{"formula": "Al2O7SiSr2(101) surface", "sg": "P21", "xc": "r2SCAN meta-GGA", "surface energy per unit area [J/m2]": 1.21}
{"formula": "Ge8InRb7Te12", "sg": "R3", "xc": "mBJ", "calculated minimum direct gap minus fundamental gap with the modified Becke–Johnson potential [eV]": 0.04}
{"formula": "indium monoarsenide", "sg": "P42/mnm", "xc": "r²SCAN+rVV10", "calculated minimum direct energy gap [eV]": 0.25, "experiment": "InAs (zincblende, F-43m): band gap 0.36 eV (300 K, direct)"}
{"formula": "BeIn2S12Si5", "sg": "P1", "xc": "HSE06 hybrid DFT", "calculated minimum direct energy gap [eV]": 3.59}
{"formula": "CoWO3(CO3)", "sg": "P21/c", "xc": "r²SCAN+U+rVV10", "remark": "the magnetic order is undecided", "largest atom-resolved magnetic moment [μB]": 2.63, "magnetisation μ0M [T]": 0.00, "ferromagnetic stabilization energy relative to the lowest competing magnetic order [meV per magnetic atom]": -4}
{"formula": "D019 TiCo3", "sg": "P63/mmc", "xc": "r2SCAN meta-GGA", "formation enthalpy [eV atom⁻¹]": -0.11}
{"formula": "FeLiN2Sr2", "sg": "P42/mmc", "xc": "r2SCAN meta-GGA", "formation enthalpy [eV atom⁻¹]": -0.60}
{"formula": "NiAs-type MnO", "sg": "P63/mmc", "xc": "HSE06 hybrid DFT", "calculated minimum direct energy gap [eV]": 3.64, "density ρ [g/cc]": 5.39, "energy relative to the most stable decomposition products [meV atom⁻¹]": 132, "experiment": "MnO (Fm-3m): density 5.43 g/cm³ (293 K)"}
{"formula": "Be4C2NSc", "sg": "R3m", "xc": "r²SCANh", "mean atomic volume [Å³/atom]": 7.9}
{"formula": "As4CrMg5", "sg": "R3m", "xc": "r²SCAN+rVV10", "calculated bandgap [eV]": 0.00}
{"formula": "CuPdTe3", "sg": "P-3m1", "xc": "r2SCAN meta-GGA", "density ρ [g/cc]": 7.22, "energy relative to the most stable decomposition products [meV atom⁻¹]": 8, "atomization energy per atom [eV atom⁻¹]": 3.19, "density of states at the Fermi level [per eV per atom]": 0.64}
{"formula": "vanadium(III) nitride", "sg": "R-3m", "xc": "r2SCAN meta-GGA", "bulk modulus [GPa]": 341, "experiment": "VN (Fm-3m): bulk modulus 267.7 GPa (film, from elastic constants measured by line-focus acoustic microscopy)"}